DFT results

According to r2SCAN+U, WMnLiCl6 (space group P312) has a volume per atom of 21.5 Å^3/atom.
At the r2SCAN level, NiLi5O4 (space group Aea2) shows a volume per atom of 9.4 Å^3/atom.
At the HSE06 level, Al3Li3Te2O12 (space group R3) shows a calculated smallest valence-to-conduction band separation at the same k-point of 4.26 eV.
According to r2SCAN, FeSrO2F (space group Imma) has a crystal density of 5.25 g/cm3, a decomposition energy (negative if stable) of 123 meV per atom and a cohesive energy of 5.25 eV atom⁻¹.
According to r2SCAN, Cs2NaFeAs2 (space group Ibam) has a volume per atom of 30.6 Å^3/atom.
According to PBE, cubic cesium antimonide (NM calculation) has a volume per atom of 50.9 Å^3/atom.
According to PBE, AlCsSeI2 (space group Pnma) has a volume per atom of 45.4 Å^3/atom.
At the HSE06 level, TlKCl2 (space group Fd-3m) shows a calculated smallest valence-to-conduction band separation at the same k-point of 5.01 eV.
According to r2SCAN, Co2TiGe (space group Fm-3m) has a formation energy per atom of -0.50 eV atom⁻¹. In the lab, it shows a formation enthalpy of -237 kJ/mol (give or take 0.039, at 298 K, by direct synthesis calorimetry).
According to PBE0, AlLi2NaF6 (space group Iba2) has a formation energy per atom of -3.35 eV atom⁻¹.
According to r2SCAN, WNb (space group Fd-3m) has a K0 of 246 GPa.
At the r2SCAN+rVV10 level, potassium hexafluorotantalate (KTaF6) (space group P2/c) shows a volume per atom of 15.1 Å^3/atom.
At the r2SCAN+rVV10 level, ZnRbSb (space group P4/nmm) shows a formation energy per atom of -0.44 eV atom⁻¹.
At the r2SCAN level, Be4Pt4Ca (space group P42/n) shows a volume per atom of 14.4 Å^3/atom.
At the r2SCAN level, BiTi2 (space group I4/mmm) (NM calculation) shows a formation energy per atom of -0.20 eV atom⁻¹.
At the HSE06 level, InTl2Br3 (space group Cmcm) shows a calculated smallest valence-to-conduction band separation at the same k-point of 2.31 eV.